{"formula": "Cd2V2O7", "sg": "C2/m", "case": "(110) surface, 11.1 Å film", "xc": "B3LYP", "ionization potential [eV]": 8.4}
{"formula": "ordered Hf0.5Zr0.5S2", "sg": "No. 10", "case": "2D form, 2 layers thick", "xc": "r²SCAN", "ionization potential [eV]": 6.7}
{"formula": "α-quartz SiO2", "sg": "No. 154", "case": "(0001) surface plane, t_film = 9.1 Å", "xc": "LDA", "ionization potential [eV]": 8.4, "observed": "SiO2 (amorphous): ionisation energy = 9.4 eV"}
{"formula": "PbTe", "case": "(001)-cut slab, t ≈ 10 Å, outermost Pb atoms replaced with Sn", "xc": "LDA", "ionization potential [eV]": 4.5}
{"formula": "AlLiF4", "case": "(110)-cut slab, t ≈ 9 Å, outermost F atoms replaced with Br", "xc": "HSE06@PBE", "ionization potential [eV]": 8.2}
{"formula": "ordered Hf0.5Zr0.5O2", "sg": "No. 119", "case": "(100) surface plane, t_film = 4.0 Å", "xc": "HSE06@PBE", "ionization potential [eV]": 8.6}
{"formula": "NaNO2", "sg": "Imm2", "case": "(010) surface, 10.8 Å film", "xc": "LDA", "ionization potential [eV]": 6.4}
{"formula": "Ge2SSe", "sg": "Pmc21", "case": "sheet, 1 layer", "xc": "PBEsol", "ionization potential [eV]": 4.7, "observed": "Ge2SSe (alloy, Pnma): ionisation energy = 5.6 eV (XPS)"}
{"formula": "Al2O3", "sg": "No. 60", "case": "(010) surface plane, t_film = 9.6 Å", "xc": "PBEsol", "ionization potential [eV]": 6.4}
{"formula": "CsRbI2", "case": "(11-20) film, about 11 Å thick ({110} on the underlying cubic axes), with Na for the outermost Rb", "xc": "revPBE+D3(BJ)", "ionization potential [eV]": 5.3}
{"formula": "ScSnSbTe4", "case": "2D form", "xc": "HSE06", "ionization potential [eV]": 5.2}
{"formula": "HfOS", "sg": "P213", "case": "(001) surface, 5.6 Å film", "xc": "HSE06@PBE", "ionization potential [eV]": 6.4}
{"formula": "HInO2", "sg": "No. 31", "case": "(100) surface plane, t_film = 6.7 Å", "xc": "PBE", "ionization potential [eV]": 6.7}
{"formula": "γ-Y2Si2O7", "case": "(010) surface plane, t_film = 10.8 Å", "xc": "PBEsol", "ionization potential [eV]": 6.5}
{"formula": "CsNC", "sg": "Amm2", "case": "(010) surface, 11.5 Å film", "xc": "LDA", "ionization potential [eV]": 5.9}
{"formula": "wurtzite CdTe", "sg": "No. 186", "case": "(11-20) surface plane, t_film = 11.5 Å", "xc": "optB88-vdW", "ionization potential [eV]": 5.5, "observed": "CdTe (F-43m): ionisation energy = 5.9 eV (sum of gap and electron affinity)"}